Computed values

Ni_{Al} (12-fold site) in monoclinic NpAl₄ intermetallic [C2/c, monoclinic] (1 out of 24) was studied in GGA-PBEsol (remark: not the ground state), where its substitution energy equals 0.7 eV. Within HSE12, a (110) slab of cubic YScAgCu intermetallic [F4̄3m, cubic] (9.7 Å thick film) is found to have a density of states within about 0.2 eV of the Fermi level of 0.564 states/eV per atom. When undoped ScVO4 (I41/amd) is measured, the optical gap is 3.49 eV (77 K, lowest band of the luminescence excitation spectrum). Within HSE, Y_{Sc} in monoclinic scandium orthovanadate [C2/c, monoclinic] (1 out of 4) is found to have a calculated widest gap near the Fermi level of 3.951 eV and a calculated gap between filled and empty levels of 3.951 eV. Within LDA, the (001) surface of AuAl [P4/nmm] (10.5 Å film) (remark: doubtful: it includes the strain energy of another functional's geometry) is found to have a surface energy of 1.1 J/m2. Within r²SCAN, a two-dimensional crystal of tetragonal titanium(II) telluride [P4/nmm, tetragonal] (layer number N = 1) is found to have a work function of 3.8 eV. A two-dimensional crystal of monoclinic ReOF₂ [C2/m, monoclinic] (number of layers: 2) was studied in GGA-PBEsol, where its density of states within about 0.2 eV of the Fermi level equals 0.198 states/eV per atom. Neutral In_{Hf} in tetragonal HfIr₂In intermetallic [I4/mmm, tetragonal] (32-atom host supercell, chemical potentials taken from the elemental phases) was studied in PET-OMat-S (machine-learned potential), where its formation energy equals 2.3 eV. The (100) surface of La3AlO [Cmcm] (7.6 Å film) was studied in HSE, where its work function equals 2.2 eV. Al_{Ga} (site 2 of 5) in triclinic Rh₃Ga₅ intermetallic [P1̄, triclinic] (1 out of 20) was studied in r²SCAN+rVV10, where its density of states within about 0.4 eV of the Fermi level equals 0.262 states/eV per atom. Within r²SCAN, P_{Se} in rhombohedral ordered PbSe₀.₅Te₀.₅ [R3m, rhombohedral] (1 out of 7) is found to have a substitution energy of 2.1 eV. Within r²SCAN, neutral Vac_{Nb} (next to 8 Nb) in tetragonal TiTa₂Nb₅ intermetallic [I4/mmm, tetragonal] (periodic cell with 32 atoms) is found to have a density of states within about 0.4 eV of the Fermi level of 1.423 states/eV per atom. In the lab, RbBr (Fm-3m) shows a volume of 40.65 Å³/atom (diffraction). RbBr [R3m] was studied in r²SCAN, where its volume equals 42 Å³/atom. Within GGA-PBEsol, P_{S} in orthorhombic LaAsS [Pnma, orthorhombic] (1 out of 8) (remark: doubtful: the moment doesn't fit the electron count, so bands are partly filled on this k-mesh) is found to have a net spin moment of the cell of 0.887 μB and a largest spin moment on one atom of 0.360 μB. Within r²SCAN, a (110) slab of tetragonal Nb₅Mo₄Fe intermetallic [P4/mmm, tetragonal] (9.0 Å thick film) (remark: doubtful) is found to have a work function of 4.5 eV. Within GGA-PBEsol, tetragonal Zr₂Ti₂CrN₅ (zirconium titanium chromium nitride) [I4/mmm, tetragonal] is found to have a calculated band gap of 0.0 eV. Within r²SCAN, Hf2Ta4Si3Ge [Amm2] is found to have a transverse speed of sound in a polycrystal of 3.189 km/s and an elastic Debye temperature of 413.9 K. A (112̄0) slab of trigonal PtCuAl intermetallic [P3̄m1, trigonal] (6.4 Å thick film) was studied in EAM (force field), where its surface energy equals 1.7 J/m2. Measurements on undoped MgSiO3 (enstatite, Pbca) find a band gap of 8.8 eV (300 K, normal-incidence specular reflectance). Cr substituting for Si in MgSiO3 post-perovskite [Cmcm] (8.33% Cr) was studied in r²SCAN+rVV10 (remark: doubtful), where its calculated widest gap near the Fermi level equals 1.574 eV. Within MEAM (force field), a (001) slab of tetragonal MnFe₄ intermetallic [I4/mmm, tetragonal] (21.0 Å thick film) is found to have a surface energy of 2.5 J/m2. Ga8N2As3PSb2 [C2] was studied in PET-MAD-S 1.6 (machine-learned potential), where its volume equals 20 Å³/atom. rhombohedral MgCu₅ intermetallic [R32, rhombohedral] was studied in MACE-MPA-0 (machine-learned potential), where its volume equals 13 Å³/atom. Hg substituting for Ag in AgS2 [Fmmm] (1 in 10) was studied in rVV10, where its substitution energy equals 0.6 eV. Within MVS, monoclinic Nb₃Mo₂CrN₆ (niobium molybdenum chromium nitride) [C2/m, monoclinic] (remark: not the ground state; doubtful) is found to have a density of states within about 0.4 eV of the Fermi level of 0.453 states/eV per atom. Within HSE, Pb_{Al} (site 2 of 3) in rhombohedral Al₃B₂P₅ [R3m, rhombohedral] (1 out of 9) (remark: doubtful: it includes the strain energy of another functional's geometry) is found to have a substitution energy of 3.7 eV. Within TASK, a (110) slab of tetragonal Na₂HgSe₂ (sodium mercury selenide) [I4/mmm, tetragonal] (9.0 Å thick film) is found to have an electron affinity of 2.5 eV. A (112̄0) slab of rhombohedral Mg₂CdZn₂Se₅ (magnesium cadmium zinc selenide) [R3m, rhombohedral] (4.1 Å thick film) was studied in HISS, where its calculated smallest direct gap equals 3.575 eV. Ge substituting for Ga (12-fold site) in SrCoGa5 [P4/mmm] (1 in 20) was studied in HSE, where its density of states within about 0.4 eV of the Fermi level equals 0.299 states/eV per atom. Within r²SCAN, a (010) slab of orthorhombic HfRh₆Al₅ intermetallic [Cmmm, orthorhombic] (12.6 Å thick film) is found to have a work function of 5.0 eV. monoclinic SnPbSSe [Cm, monoclinic] was studied in PET-OMat-S (machine-learned potential), where its formation energy equals -0.5 eV/atom. Na_{Ta} in rock-salt tantalum monocarbide (1 out of 27) was studied in mBEEF (remark: doubtful), where its substitution energy equals 2.5 eV. Measurements on AgCl (Fm-3m) find an electron affinity of 3 eV. The (110) surface of AgCl [P42/mnm] (22.5 Å film) was studied in HSE (remark: doubtful: the cells may differ in a second way, such as a distortion that only some of them made, so their differences needn't come from the stated change), where its electron affinity equals 4.5 eV. Sc6CoNiIn4 [I4/mmm] was studied in r²SCAN, where its magnetic moment equals 0.0 μB/atom.